At the PBEsol level, tungsten sulfoselenide (P-3m1, no. 164) shows a theoretical E_gap of 0.82 eV. In the lab, WSeS (P3m1) shows an optical gap of 1.89 eV (film, 1 layer, 4 K, reflectance contrast and photoluminescence).
According to LAK, Sr2AlBiO6 (P4/mmm) (on the lattice of Sr2ScBiO6) has a theoretical E_gap of 0.00 eV.
At the PBE level, Fe2Co3Ag3 (P4mm) (-0.75% uniaxial strain along [001]) shows a net magnetization of 1.29 μB per atom.
At the LDA level, Ta2O5 (Cmmm) (remark: doubtful: it includes the strain energy of another functional's geometry) shows a heat of formation of -3.21 eV per atom. When Ta2O5 (phase not stated) is measured, the formation enthalpy is -2020 kJ/mol, or -2.99 eV/atom.
According to MACE-MPA-0 (machine-learned potential), InAgSi2O6 (I-42m, no. 121) has a cell volume per atom of 9.6 A^3/atom.
According to r2SCAN, Ca3TiCAs2 (P-6m2, no. 187) (remark: not the ground state) has a mean density of states in a window of roughly ±0.2 eV centred on E_F of 0.506 states/eV per atom, a DOS spin polarization near E_F of 13.02 % and a largest local spin magnetic moment μ_spin of 0.629 Bohr magnetons.
According to r2SCAN, B2 CoFe (Pm-3m) (remark: doubtful: it includes the strain energy of another functional's geometry) has a heat of formation of -0.23 eV per atom.
At the LDA level, Rb2AgSbCl6 (Fm-3m) (+2.4% biaxial strain in the (111) plane, other dimensions held) shows a theoretical smallest valence-to-conduction band gap at the same k-point of 2.226 eV.
At the PBE level, cadmium platinum fluoride (CdPtF6) (R-3, no. 148) (on the lattice of ZnPtF6) shows a softest optical mode frequency at q = 0 (negative if unstable) of 121.5 cm^-1, an average ε_∞ of 3.133, a directionally averaged long-wavelength refractive index of 1.770 and an extraordinary minus ordinary refractive index of 0.019.
According to PET-MAD-S 1.6 (machine-learned potential), germanium-I has a bulk modulus K of 60 GPa. In experiments on it, the bulk modulus is 77 GPa (diamond structure, single crystal).
According to PBE+D3(BJ), Li3LaBi2 (P-3m1) (+1% biaxial strain in the (0001) plane) has a strain energy E_s of 1.401 meV per atom and an avg. in-plane stress (+ = tension) of 0.939 GPa.
According to MACE-MPA-0 (machine-learned potential), Mn3Pt3SbP2 (P-6, no. 174) has a second-order elastic constant C11 of 163.8 GPa, a second-order elastic constant C12 of 118.3 GPa, a second-order elastic constant C13 of 73.49 GPa, a second-order elastic constant C33 of 130.6 GPa and a second-order elastic constant C44 of -16.78 GPa.
At the PBE+D3(BJ) level, GaAl2BN4 (P-6m2, no. 187) shows a cell volume per atom of 12.0 A^3/atom.
According to PBE, Ge4SSeTe2 (C2/m) has a heat of formation of -0.15 eV per atom.
At the AM05 level, manganese platinum nickel antimonide (Mn3PtNi2Sb3) (P3m1, no. 156) (-2% biaxial strain in the (0001) plane) shows a theoretical E_gap of 0.00 eV.
According to PBE, c-boron nitride has a theoretical E_gap of 4.48 eV. Experimentally, it has a band gap of 6.4 eV (zincblende, 300 K).
According to PBEsol, chromium nitride (I4/mmm, no. 139) (+1% biaxial strain in the (001) plane, other dimensions held) has a net magnetization of 0.00 μB per atom.
At the LDA level, magnesium carbide (MgC6) (P6/mmm, no. 191) shows a theoretical E_gap of 0.00 eV.
According to LDA, GaAl3P2As2 (Pm, no. 6) (+2.4% uniaxial strain along [001], other dimensions held) (remark: doubtful) has an electron band mass of 0.14 m₀.
At the PBE level, PdAu6BiIn2 intermetallic (P3m1, no. 156) (remark: doubtful: the k-mesh, or the interpolation on it, may be too coarse) shows a lattice parameter a of 4.602 Å and a lattice parameter c of 11.99 Å.
According to PBEsol, a two-dimensional structure of tin scandium telluride (SnSc2Te4) has a conduction band minimum below the vacuum level of 4.60 eV.
According to MACE-MPA-0 (machine-learned potential), Ga3AlAsSb3 (P3m1) (-1% biaxial strain in the (10-10) plane) has a strain energy E_s of 1.830 meV per atom and an avg. in-plane stress (+ = tension) of -1.044 GPa.
According to PET-OMat-S (machine-learned potential), scandium tin vanadium oxide (ScSn2VO6) (P4/mmm, no. 123) has a softest optical mode frequency at q = 0 (negative if unstable) of -400.8 cm^-1.
At the PBE level, gallium scandium aluminum nitride (GaSc3AlN5) (R3m, no. 160) shows a density ρ of 4.739 g cm⁻³, an average distance from each atom to its closest neighbor of 2.178 Å, a lattice parameter a of 3.120 Å, a lattice parameter c of 37.62 Å and an average distance from the Ga site to its 6 nearest neighbors of 2.166 Å.